Calculated properties

Q: What does DFT (r2SCAN) give for MnFeCoGa (space group Pmmm, #47)?
A: The site moments (Mn) is 3.24 μB, the site moments (Fe) is 2.66 μB, the site moments (Co) is 1.82 μB and the site moments (Ga) is -0.15 μB.
As measured, MnFeCoGa (alloy, F-43m) has an ordered moment of 0.85 μB (for Co, 295 K, XMCD sum rules).

Q: What does r2SCAN+rVV10 give for K2AcPaTe4 (space group P2/m, #10)?
A: The site moments (Ac) is 0.03 μB and the site moments (Pa) is 1.58 μB.

Task: estimate the DFT (r2SCAN) result for Na3CrTi2S6 (space group C2/m, #12).
Answer: site moments (Cr) 2.64 μB and site moments (Ti) -0.72 μB

Task: estimate the DFT (r2SCAN) result for Ti2Fe5GaB2 (space group P4/mbm, #127).
Answer: site moments (Ti) -0.58 μB, site moments (Ga) -0.05 μB and site moments (B) -0.11 μB

Task: estimate the r2SCAN+rVV10 result for Na4LiPa3Te8 (space group R-3m, #166).
Answer: site moments (Pa) 1.21 μB

Task: estimate the r2SCAN+rVV10 result for Y6IrSb2 (space group P-62m, #189).
Answer: site moments (Ir) 0.11 μB

Q: What does DFT (r2SCAN) give for Na3Gd(PO4)2 (space group P-1, #2)?
A: The site moments (Gd) is 6.87 μB.

Q: What does DFT (r2SCAN) give for TiTa5Fe6 (space group Immm, #71)?
A: The site moments (Ti) is -0.62 μB.